Computed values

| compound | symmetry | case | method | remark | calculated band gap [eV] | experiment |
|---|---|---|---|---|---|---|
| ordered In0.5Ga0.5P | Cm, monoclinic | - | HISS | doubtful: the result may owe much to the strain of another method's geometry | 2.26 | In0.5Ga0.5P (alloy, F-43m): band gap = 1.9 eV (295 K) |
| ordered Mg0.5Hg0.5S | Cm, monoclinic | (010) surface plane, d_slab = 7.6 Å | HISS | - | 3.03 | - |
| Co10FeMn3 | Pm, monoclinic | - | HSE06 | - | 0.00 | - |
| ordered Cd0.4Hg0.6Se0.4S0.6 | Cm, monoclinic | - | AM05 | - | 0.00 | - |